Simulation summary

We ran hybrid DFT (HSE06) on La4Se3S3 in P-1 (2 + 2 superlattice) and found that its theoretical electronic band gap is 1.41 eV.

We ran PBEsol+DMFT on CdI2-type VTe2 and found that its largest long-lived d-shell local moment in the paramagnetic state is 1.092 μB, its largest instantaneous d-electron local moment is 2.158 μB and its QP mass enhancement is 2.056.

When ordered GaP0.5Sb0.5 in C2/m is calculated with DFT (r2SCAN), the DOS within ~0.4 eV of EF is 0.381 states/eV per atom.

When SnTiO4 in P2/c (1:1 superlattice) is calculated with DFT (r2SCAN), the Ti–neighbour distance averaged over the 6 closest atoms is 1.969 Å and the Sn–neighbour distance averaged over the 6 closest atoms is 2.074 Å.

When AlRe2V2W in Pm (2:2 superlattice) is calculated with rMS-RPBEl, the theoretical electronic band gap is 0.00 eV.

When AgCuY2O4 in P-3m1 (2:2 superlattice) is calculated with MACE-MPA-0 (machine-learned potential), the incompressibility is 105 GPa.

We ran hybrid DFT (HSE06) on Al2Se3 in Imm2 and found that its mean atomic volume is 25.5 Å³/atom. Experimentally, Al2Se3 (Cc) has a volume of 24.63 Å³/atom (diffraction).

We ran PET-MAD-S 1.6 (machine-learned potential) on CuLiBa2As2 in C2/m (1:1 superlattice) and found that its mean atomic volume is 30.2 Å³/atom.

We ran PET-MAD-S 1.6 (machine-learned potential) on NaSrHgBi in F-43m and found that its heat of formation is -0.69 eV per atom.

We ran DFT (r2SCAN) on Cr4In in I4/m (remark: not the ground state; doubtful) and found that its crystal density is 8.252 g cm⁻³, its average nearest-neighbor distance ⟨dNN⟩ is 2.493 Å, its lattice parameter a is 6.657 Å, its lattice constant c is 2.932 Å and its In–neighbour distance averaged over the 14 closest atoms is 2.782 Å.

When In2N in P63mc is calculated with DFT (r2SCAN), the mean atomic volume is 17.3 Å³/atom.

We ran DFT (r2SCAN) on GaFe2Ti in P4/mmm (remark: doubtful: it relaxed to a cell whose proportions differ from the given one's by over 8%) and found that its heat of formation is -0.17 eV per atom.

We ran HSE06+D3 on a two-dimensional (2D) nanosheet of VSe2H (bilayer, 180° twist, Se on top of H) and found that its electron affinity χ is 4.06 eV.

We ran PET-OMat-S (machine-learned potential) on MnNdGe in P4/nmm (remark: not the ground state) and found that its heat of formation is -0.49 eV per atom.

When Mo2CoNi in Pmm2 is calculated with DFT-PBEsol, the DOS within ~0.4 eV of EF is 0.866 states/eV per atom, the isotropic shear modulus μ (Hill approximation) is 100.3 GPa, the VRH Young's modulus is 268.2 GPa, the Poisson's ratio (Voigt–Reuss–Hill average) is 0.338, the longitudinal wave speed cL in a polycrystal is 6.326 km/s and the transverse elastic wave velocity in the polycrystal is 3.133 km/s.

We ran hybrid DFT (HSE06) on Mo2C in P-3m1 and found that its DOS within ~0.4 eV of EF is 0.406 states/eV per atom, its isotropic shear modulus μ (Hill approximation) is 173.0 GPa, its VRH Young's modulus is 436.5 GPa, its C11 is 549.9 GPa, its C12 is 148.0 GPa and its C13 is 204.0 GPa. Experiment gives Mo2C (Pbcn) a shear modulus of 139 GPa (ultrasonic pulse-echo). Experiment gives Mo2C (phase not stated) a Young's modulus of 534 GPa.

When ordered Mg0.5Zn0.5S in P3m1 (3:3 superlattice) is calculated with DFT (r2SCAN), the CBM effective mass is 0.24 m_e.

When SnNi6Sb in P-3m1 (2:2 superlattice) is calculated with PET-OMat-S (machine-learned potential), the isotropic shear modulus μ (Hill approximation) is 59.15 GPa, the VRH Young's modulus is 158.8 GPa, the Poisson's ratio (Voigt–Reuss–Hill average) is 0.343, the longitudinal wave speed cL in a polycrystal is 5.087 km/s, the transverse elastic wave velocity in the polycrystal is 2.489 km/s and the ΘD (elastic) is 355.1 K.

We ran r²SCAN+D3(BJ) on Nb2S in P4/nmm and found that its DOS within ~0.4 eV of EF is 0.546 states/eV per atom.

When rutile RuO2 is calculated with WC, the heat of formation is -1.20 eV per atom. Experimentally, it has a formation enthalpy of -305 kJ/mol.

When B2AsP in P-4m2 (1 + 1 superlattice) is calculated with DD-PBE0, the median ħω of optical transitions is 6.561 eV.

When W6MoNb in Pmmn (2:2 superlattice) is calculated with hybrid DFT (HSE06), the mean atomic volume is 16.0 Å³/atom.

When RuLaGe in P4/nmm is calculated with DFT-PBEsol, the mean atomic volume is 21.4 Å³/atom.

When Cu3CoCd2Mg2 in P4/mmm (2:2 superlattice) is calculated with DFT (r2SCAN) (remark: doubtful: differences from other cells or methods may come from unequal k-meshes, smearings or other settings), the maximum local spin moment is 1.734 μB.